First-principles data

- InGa4AlN6 in Cm: HSE06@PBE theoretical E_g 2.94 eV
- Au3Ni5 in I4/mmm, tetragonal: r2SCAN theoretical E_g 0.00 eV
- CuAu-ordered Ga0.5Al0.5N: GW (G0W0@PBE) theoretical E_g 4.07 eV
- AlLaO6Sc2 in R3, rhombohedral: PW91 theoretical E_g 4.20 eV
- CdI2-type MgBr2 in P-3m1: HSE06@PBE theoretical E_g 5.55 eV; vs lab value: band gap 8.2 eV
- AsB2Ga2PSb2 in Pm, monoclinic: LDA theoretical E_g 0.00 eV
- Mn2Sb2Yb in P-3m1, trigonal, -2% isotropic strain within the (0001) plane: PBEsol (remark: 4f levels left out) theoretical E_g 0.00 eV; vs lab value: unstrained Mn2Sb2Yb (P-3m1): band gap 0.4 eV (single crystal, thermal activation of resistance)
- NaTi2CSb in P4/mmm: WC theoretical E_g 0.00 eV
- AlSb in F-43m, cubic: PBE0@PBE theoretical E_g 2.42 eV; vs lab value: band gap 1.65 eV (300 K)
- 14H-CSi, +0.8% isotropic strain within the (0001) plane: r2SCAN+D3(BJ) theoretical E_g 2.15 eV; vs lab value: unstrained CSi (2H, P63mc): band gap 3.3 eV (298 K, indirect, approximate)
- ordered MoS0.5SeTe0.5 in P3m1, trigonal: PBE+D3(BJ) theoretical E_g 0.44 eV
- AgMnO2 in P63/mmc, hexagonal: HSE03 theoretical E_g 0.00 eV; vs lab value: AgMnO2 (C2/m): band gap 1.43 eV (powder, indirect optical transition)
- NbO5Ta in Pm, monoclinic: HSE06 theoretical E_g 3.01 eV
- MoO6Te in P4/mbm, tetragonal, under an applied pressure of 5 GPa: HSE06@PBE theoretical E_g 2.25 eV
- Bi2S3, two-dimensional (2D) nanosheet: r2SCAN+D3(BJ) theoretical E_g 1.44 eV
- ZrCoBi in F-43m, -1% uniaxial strain along [001]: GW (G0W0@PBEsol) theoretical E_g 1.18 eV
- MoNi in P-6m2: r2SCAN theoretical E_g 0.00 eV
- BrCsI2Sn perovskite in P4/mmm, tetragonal, Pmmm ordered phase: PBEsol (remark: doubtful: the gap is so narrow that the bands may be crossed or inverted) theoretical E_g 0.08 eV; vs lab value: BrCsI2Sn (phase not stated): optical gap 1.37 eV (Tauc plot)
- C2SiZr in P63mc, hexagonal: LAK theoretical E_g 1.15 eV
- NaYBi6 in P4/mmm, +2.25% uniaxial strain along [001]: LDA theoretical E_g 0.00 eV
- ordered In0.25Ga0.5Al0.25Sb0.5As0.5 in Cm, monoclinic, under an applied pressure of 0.5 GPa: PBE+D3(BJ) theoretical E_g 0.00 eV
- Lu2MoN2O2 in P-6m2, hexagonal, under an applied pressure of 2.5 GPa: HSEsol theoretical E_g 0.00 eV
- AsCl3Sr3 in Pm-3m, cubic: PBEsol theoretical E_g 1.49 eV
- ordered InTe0.25Se0.5S0.25 in P3m1, trigonal: PBE+D3(BJ) (remark: doubtful: the gap is so narrow that the bands may be crossed or inverted) theoretical E_g 0.09 eV